Computed values

LiNa₃O₁₆Re₄ [P-43m, No. 215] | HSE06 hybrid DFT | volume: 30.4 A^3/atom
B₄Ce₃Co₁₁ [P6/mmm, No. 191] | DFT (PBE) | volume: 11.9 A^3/atom; vs expt.: volume 12.15 Å³/atom (diffraction)
chromium(II) fluoride [Pbam, No. 55] | r2SCAN+U | volume: 13.6 A^3/atom; vs expt.: CrF2 (P21/c): volume 12.96 Å³/atom (diffraction)
PdRhSbSc [F-43m, No. 216] | r2SCAN meta-GGA | volume: 17.1 A^3/atom
cadmium metaborate [C2/c, No. 15] | r2SCAN+rVV10 | volume: 10.4 A^3/atom
Cs₂S₁₀Sn₅Xe₃ [C2/m, No. 12] | r2SCAN meta-GGA | volume: 29.5 A^3/atom
GaH₆O₆V [P1, No. 1] | r2SCAN+U+rVV10 | volume: 7.2 A^3/atom
B₂BeCaRh₂ [Cmmm, No. 65] | DFT (PBE) | volume: 11.7 A^3/atom
Be₃NiPd₂ [P4/mmm, No. 123] | r2SCAN meta-GGA | volume: 10.3 A^3/atom
AgCl₇Ta [P-1, No. 2] | r2SCAN+rVV10 | volume: 26.2 A^3/atom
Br₂H₆N₂Ni [Imm2, No. 44] | r2SCAN+rVV10 | volume: 13.3 A^3/atom
AlCsHg₂S₄ [I-42d, No. 122] | DFT (PBE) | volume: 33.9 A^3/atom